Computed values

When InGaSe2 [R3m, No. 160] is calculated with PET-MAD-S 1.6+D3(BJ) (machine-learned potential), the elastic constant C44 is 10.17 GPa.
When NbSnS2Se2 [P3m1] is calculated with r2SCAN+D3(BJ), the density is 5.316 g/cm³, the mean distance to the nearest neighbour is 2.567 Å, the lattice constant a is 3.597 Å, the lattice constant c is 12.09 Å and the mean distance from the Nb site to its 6 nearest neighbours is 2.569 Å.
When HgZn3S2Se2 [Cm, No. 8] is calculated with Stillinger-Weber (force field), the bulk modulus is 73 GPa.
When an atomically thin sheet of BiSb3S6 (-0.8% in-plane biaxial strain) is calculated with HSE06 (remark: doubtful: the step to a band edge, which was taken from another method's bands, may not hold here), the ionization energy is 5.98 eV.
When ZrO2 [Pbcn] is calculated with PBEsol, the mean electron mass is 1.52 m_e.
We ran PBE on moissanite-6H (SiC) ((10-10) plane strained biaxially by +2%, remaining dimensions unchanged) and found that its mean electron mass is 0.51 m_e. When unstrained SiC (6H, P63mc) is measured, the electron mass is 0.69 m_e.
When InBSeF4 [F-43m, No. 216] is calculated with r²SCAN, the density of states within about 0.2 eV of the Fermi level is 0.063 states/eV per atom.
When AgCrMn3O8 [C2/m, No. 12] is calculated with PBEsol, the volume is 12.2 Å³/atom.
We ran r²SCAN on CsI [Fm-3m, No. 225] and found that its density is 3.644 g/cm³, its mean distance to the nearest neighbour is 3.897 Å, its lattice constant a is 7.795 Å and its mean distance from the I site to its 6 nearest neighbours is 3.897 Å. In experiments on CsI (Fm-3m), a = 7.66 Å (β, rock-salt). In experiments on CsI (Pm-3m), the density is 4.526 g/cm³.
When alpha-Ga4GeO8 [C2/m] is calculated with r²SCAN, the lattice constant a is 12.25 Å, the lattice constant b is 3.012 Å, the lattice constant c is 9.420 Å, the density is 5.602 g/cm³, the mean distance to the nearest neighbour is 1.855 Å and the β of the conventional cell is 125.1 °. As measured, it has a = 12.169, b = 3.005, c = 9.414 Å (diffraction, on the paper's own axes).
When SrAlGeH [P3m1, No. 156] is calculated with r²SCAN, the shear modulus (Hill average) is 43.27 GPa, the Young's modulus (Hill average) is 102.5 GPa, the elastic constant C11 is 144.3 GPa, the elastic constant C12 is 36.99 GPa and the elastic constant C13 is 21.19 GPa.
When PbZr3O4F6 [Fm-3m, No. 225] (at 8 gigapascals) is calculated with PBEsol, the theoretical smallest direct gap is 3.434 eV.
When anatase (TiO2) ((100) biaxial strain, ε = +0.8%) is calculated with PBE, the hole mass (harmonic mean over directions) is 1.504 m_e, the energy relative to the unstrained cell is 1.055 meV/atom and the mean in-plane stress, positive in tension is 2.014 GPa. Experimentally, unstrained TiO2 (anatase, I41/amd) has a hole mass of 0.8 m_e.
When a sheet of BiSb3S3Te3 is calculated with HSE06, the theoretical band gap is 1.15 eV.
When SnSi3O8 [Immm, No. 71] is calculated with PBE, the lattice constant a is 5.681 Å, the lattice constant b is 6.117 Å, the lattice constant c is 6.330 Å, the density is 4.996 g/cm³ and the mean distance to the nearest neighbour is 1.812 Å.
We ran PET-OMat-S (machine-learned potential) on FeCo3S8 [R-3, No. 148] and found that its volume is 13.7 Å³/atom.
We ran HSE06@PBE on Li6Hf2Se7 [C2/c, No. 15] and found that its theoretical smallest direct gap is 2.519 eV.
We ran BLYP on an atomically thin sheet of W3S5Se and found that its mean electron mass is 0.33 m_e.
When Al4Te3 [R-3m] is calculated with PBE+D3(BJ), the lowest optical phonon at the zone centre (negative if imaginary) is 60.60 cm⁻¹.
When WMoCo6 [P-6m2] (+1% biaxial strain in the (0001) plane, other dimensions held) is calculated with PBEsol, the density of states within about 0.2 eV of the Fermi level is 0.751 states/eV per atom, the spin polarisation near the Fermi level is -8.62 %, the largest spin moment on one atom is 0.350 μB, the energy relative to the unstrained cell is 4.376 meV/atom and the mean in-plane stress, positive in tension is 6.807 GPa.
When Pb2SnTiO6 [P4/mmm, No. 123] is calculated with LDA, the theoretical band gap is 1.73 eV.
When InSc4N5 [R-3m, No. 166] is calculated with PBE, the hole mass (harmonic mean over directions) is 0.400 m_e, the shear modulus (Hill average) is 128.8 GPa, the Young's modulus (Hill average) is 315.6 GPa, the elastic constant C11 is 389.4 GPa and the elastic constant C12 is 101.5 GPa.
We ran PBEsol on Ta2Rh [I4/mcm] and found that its volume is 16.7 Å³/atom.
When hexagonal close-packed W is calculated with PBEsol, the density of states within about 0.2 eV of the Fermi level is 0.996 states/eV per atom.